Calculated properties

With MS2, we obtain for ordered Ga0.5Al0.5As (space group Cm, no. 8) a theoretical widest gap near the Fermi level of 1.293 eV and a theoretical gap between filled and empty levels of 1.293 eV.
With vdW-DF, we obtain for Sr2TiNbO6 (space group P4/mmm, no. 123) a density of states within about 0.4 eV of the Fermi level of 0.219 states/eV per atom.
With PBE, we obtain for Y3ScAl2N6 (space group C2) a mean electronic relative permittivity of 8.993.
Calculations on the point defect Cd_In (6-fold site) in Ni3In2S2 (space group R-3m, no. 166) (1 of 8 replaced) with PBE yield a substitution energy of 0.1 eV.
With PET-OMAD-S+D3(BJ) (machine-learned potential), we obtain for CdMgCl4 (space group C2/m) a volume of 22 Å³/atom.
With PBEsol, we obtain for Al3InN4 (space group P63mc) a density of 4.516 g/cm³, a mean distance to the nearest neighbour of 1.928 Å, a lattice constant a of 6.418 Å, a lattice constant c of 5.191 Å, a mean distance from Al to its 4 nearest neighbours of 1.908 Å and a mean distance from In to its 4 nearest neighbours of 2.130 Å.
Calculations on the neutral point defect V_N (site 6 of 16) in ordered Si2.25Ge0.75N4 (space group P1, no. 1) (28-site supercell) with PBEsol yield a theoretical widest gap near the Fermi level of 1.216 eV and a theoretical gap between filled and empty levels of 0.000 eV.
Calculations on the neutral point defect V_Sn in SnO2 (space group I-42d, no. 122) (24-site supercell) with r2SCAN yield a mean outward shift of the defect site's first shell of neighbours of -0.550 Å and a largest shift of a host atom of 0.754 Å.
With PBEsol, we obtain for ordered SnSi1.5Ge1.5C (space group Cm, no. 8) a density of states within about 0.4 eV of the Fermi level of 0.188 states/eV per atom.
Calculations on Fe2CoNi(110) (space group P4/mmm, no. 123) (film 8.1 angstroms in thickness) with AM05 (remark: doubtful: it includes the strain energy of another functional's geometry) yield a surface energy of 2.5 J/m2.
Calculations on scheelite-type NaO4I (space group I41/a) with PBEsol yield a volume of 14 Å³/atom. Measurements on it find a volume of 14.18 Å³/atom (diffraction).
Calculations on Ni2GaAl2(11-20) (space group P3m1, no. 156) (film 8.0 angstroms in thickness) with SevenNet-0 (machine-learned potential) yield a surface energy of 1.1 J/m2.